Crystal, Symmetry, Case, Theory, Result, experiment
triclinic Ag2HPS4, "P1, #1", -, DFT-PBEsol, unit cell dimension a 5.393 Å; cell length b 5.469 Å; length of lattice vector c 6.282 Å; density 4.150 g/cm3; ⟨dNN⟩ 1.982 Å, -
RbCu3SSe, P3m1, -, DFT-HSE06, unit cell dimension a 5.435 Å; length of lattice vector c 6.526 Å; density 3.852 g/cm3; ⟨dNN⟩ 2.420 Å, -
orthorhombic ordered Mg0.5Zn0.5O, "Pmmn, #59", -, DFT-r2SCAN, unit cell dimension a 3.003 Å; cell length b 4.232 Å; length of lattice vector c 5.988 Å; density 5.310 g/cm3; ⟨dNN⟩ 2.100 Å; minimum first-shell coordination distance d_min of Mg 2.095 Å, -
alpha-VIr, -, -, DFT-PBEsol, unit cell dimension a 5.765 Å; cell length b 6.672 Å; length of lattice vector c 2.780 Å; density 15.11 g/cm3; ⟨dNN⟩ 2.490 Å, "a = 5.791, b = 6.756, c = 2.796 Å (diffraction, on the paper's own axes)"
orthorhombic AgCu2PS4, "Pmn2_1, #31", +1.6% uniaxial strain along [010], DFT-r2SCAN, unit cell dimension a 7.578 Å; cell length b 6.368 Å; length of lattice vector c 6.160 Å; density 4.404 g/cm3; ⟨dNN⟩ 2.186 Å; minimum first-shell coordination distance d_min of Cu 2.283 Å, "AgCu2PS4 (Pmn21): a = 7.632, b = 6.292, c = 6.176 Å (single crystal, 293 K, single-crystal X-ray diffraction, on the paper's own axes)"
cubic BaOsO3, -, at 8 GPa, DFT-r2SCAN, unit cell dimension a 3.965 Å; density 10.00 g/cm3; ⟨dNN⟩ 2.147 Å; minimum first-shell coordination distance d_min of O 1.983 Å; largest O–ligand distance in the first coordination shell 1.983 Å; volume change -3.591 %, BaOsO3 (Pm-3m) at ambient pressure: a = 4.026 Å (polycrystal)
Mg2AuGaSe4, I-42m, at 6 GPa, DFT-HSE06, unit cell dimension a 5.818 Å; length of lattice vector c 11.01 Å; density 5.627 g/cm3; ⟨dNN⟩ 2.420 Å; minimum first-shell coordination distance d_min of Mg 2.488 Å; largest Mg–ligand distance in the first coordination shell 2.488 Å, -
orthorhombic FeAl, "Imma, #74", -, DFT-r2SCAN, unit cell dimension a 3.134 Å; cell length b 4.011 Å; length of lattice vector c 8.094 Å; density 5.406 g/cm3; ⟨dNN⟩ 2.475 Å; minimum first-shell coordination distance d_min of Fe 2.397 Å, FeAl (Pm-3m): density 5.6 g/cm³